We ran DFT (PBEsol) on Zn$_{4}$S$_{3}$O in P$\bar{4}$3m and found that its calculated band gap is 1.0 eV.
We ran HSE06+D3(BJ) on Sn$_{3}$S$_{5}$Se in P31m and found that its calculated band gap is 2.0 eV.
When HfMo$_{3}$C$_{2}$N$_{2}$ in P3m1 is calculated with DFT (LDA), the calculated band gap is 0.0 eV.
When BeCdO$_{2}$ in I$\bar{4}$2d (at a pressure of 6 GPa) is calculated with hybrid DFT (HSE06), the calculated band gap is 3.0 eV.
We ran hybrid DFT (HSE06) on Cd$_{3}$Mn$_{3}$S$_{2}$Se$_{4}$ in P$\bar{3}$m1 (remark: not the ground state; doubtful) and found that its calculated band gap is 0.5 eV.
When Mg$_{2}$Cd$_{3}$S$_{4}$Se in R3m (+1.5% (10$\bar{1}$0) biaxial strain) is calculated with hybrid DFT (HSE06), the calculated band gap is 2.0 eV.
When Mg$_{2}$HgZnSe$_{4}$ in Pmm2 is calculated with RS-DDH, the calculated band gap is 2.2 eV.
When rock salt lead selenide in Fm$\bar{3}$m (at a pressure of 4 GPa) is calculated with HLE17, the calculated band gap is 1.0 eV. Experiment gives PbSe (halite, Fm-3m) at ambient pressure a band gap of 0.27 eV.
We ran r²SCAN50 on α-tin monosulfide (at a pressure of 3 GPa) and found that its calculated band gap is 2.7 eV. When SnS (orthorhombic, Pnma) at ambient pressure is measured, the band gap is 1.08 eV.
We ran PBEsol+DMFT on Hf$_{2}$NiGa in P4/mmm and found that its calculated band gap is 0.0 eV.
When BeAl$_{2}$Te$_{3}$Se in P1 is calculated with hybrid DFT (HSE06), the calculated band gap is 2.4 eV.
We ran DFT (PBEsol) on R-niobium pentoxide and found that its calculated band gap is 2.2 eV. In the lab, Nb2O5 (phase not stated) shows a band gap of 3.4 eV (approximate).
We ran AM05 on Hg$_{3}$Se$_{2}$Te in Imm2 and found that its calculated band gap is 0.0 eV.
We ran hybrid DFT (HSE06) on Sr$_{2}$Pd$_{2}$Mn$_{2}$SiGe$_{3}$ in C2 and found that its calculated band gap is 0.0 eV.
When BaScPdCd in R3m is calculated with hybrid DFT (HSE06), the calculated band gap is 0.0 eV.
When GaCuOS in R-3m is calculated with optB88-vdW, the calculated band gap is 0.0 eV.
When Ti4AgSiN2 in P-6m2 is calculated with hybrid DFT (HSE06), the calculated band gap is 0.0 eV.
We ran rMGGAC on MgAl$_{2}$Se$_{4}$ in P$\bar{4}$2m and found that its calculated band gap is 3.4 eV.
When LuPdAs in Pnma is calculated with TPSS, the calculated band gap is 0.0 eV.
When SnGe$_{4}$ in Imma ((100) plane strained biaxially by +2.4%, remaining dimensions unchanged) is calculated with hybrid DFT (HSE06), the calculated band gap is 0.0 eV.
When LiAgGa$_{2}$S$_{4}$ in I$\bar{4}$2m (-1.2% (001) biaxial strain) is calculated with DFT (LDA), the calculated band gap is 1.6 eV.
We ran DFT (r2SCAN) on GaAl2N3 in P3m1 (-2% biaxial strain in the (0001) plane) and found that its calculated band gap is 3.5 eV. In the lab, GaAl2N3 (alloy, P63mc) shows a band gap of 4.87 eV (film, optical transmittance and reflectance).
When LaTeO$_{3}$F in P$\bar{1}$ (ε_[100] = -0.5%, uniaxial) is calculated with hybrid DFT (HSE06), the calculated band gap is 5.1 eV.
When La$_{2}$MnZnN in P4/mmm is calculated with DFT (PBEsol), the calculated band gap is 0.0 eV.
When SrMgAu$_{2}$Sn$_{2}$ in P$\bar{3}$m1 is calculated with vdW-DF-cx, the calculated band gap is 0.0 eV.
When TiGeO4 in I-4m2 (-3% biaxial strain in the (001) plane, other dimensions held) is calculated with TASK, the calculated band gap is 3.4 eV.
We ran DD-PBE0 on wurtzite magnesium sulfide in P6$_{3}$mc and found that its calculated band gap is 5.2 eV.
We ran PBE0 on AlSiS in R-3m (at 2 GPa) and found that its calculated band gap is 2.1 eV.
When L11 PtCu in R$\bar{3}$m ((11$\bar{2}$0) plane strained biaxially by +4.5%, remaining dimensions unchanged) is calculated with hybrid DFT (HSE06), the calculated band gap is 0.0 eV.
We ran DD-r²SCANH on ZnCdTe$_{2}$ in P$\bar{4}$m2 ((1,1) superlattice) and found that its calculated band gap is 2.0 eV.
We ran hybrid DFT (HSE06) on Cs2NaAsBr2Cl4 in I4/mmm and found that its calculated band gap is 3.6 eV.
We ran B3PW91 on La2TlO4F in C2/m and found that its calculated band gap is 3.2 eV.